[PET-OMat-S (machine-learned potential)] MgTl2SiTe4 (I-42m): volume per atom = 33.0 Å³ per atom
[HSE06] CdZn3SeTe3 (Amm2): theoretical Eg (direct) = 1.811 eV
[HSE06] In4Ga3P3As4 (R3m), +3% uniaxial strain along [0001], other dimensions held: theoretical Eg (direct) = 0.429 eV, strain energy per atom = 9.311 meV per atom, tension-positive uniaxial stress = 3.906 GPa
[HSE06+D3] Au2Al2Se3S (Pm): mean S–neighbor distance (3 nearest neighbors) = 2.293 Å, mean Se–neighbor distance (3 nearest neighbors) = 2.421 Å
[r2SCAN] Hg2Cd2Se3Te (Pm): minimum first-shell distance around Se = 2.637 Å, longest Se bond length in the first coordination shell = 2.704 Å
[r2SCAN] NaMg2InSeS3 (Cm): heat of formation = -1.32 eV/atom
[PET-OMat-S (machine-learned potential)] Ti6GaSi (P-6m2) (remark: without LO-TO splitting): highest-frequency Γ mode without LO–TO splitting = 321 cm-1
[PET-OMAD-S+D3(BJ) (machine-learned potential)] CsYCdI6 (P312) (remark: doubtful: it relaxed to a cell whose proportions differ from the given one's by over 8%): volume per atom = 42.9 Å³ per atom
[SevenNet-l3i5 (machine-learned potential)] ZnCu2SiS4 (Pmn2_1): volume per atom = 18.3 Å³ per atom [measured: volume = 18.26 Å³/atom (296 K, diffraction)]
[LDA] LaAuS2 (C2/m): conduction-band effective mass = 0.37 m_0
[r2SCAN] Au2AgSb2Sn (P-4m2): heat of formation = 0.04 eV/atom
[r²SCAN+SOC] Cd3ZnSTe3 (P3m1): directional harmonic mean hole mass ⟨1/mh*⟩⁻¹ = 0.198 m_0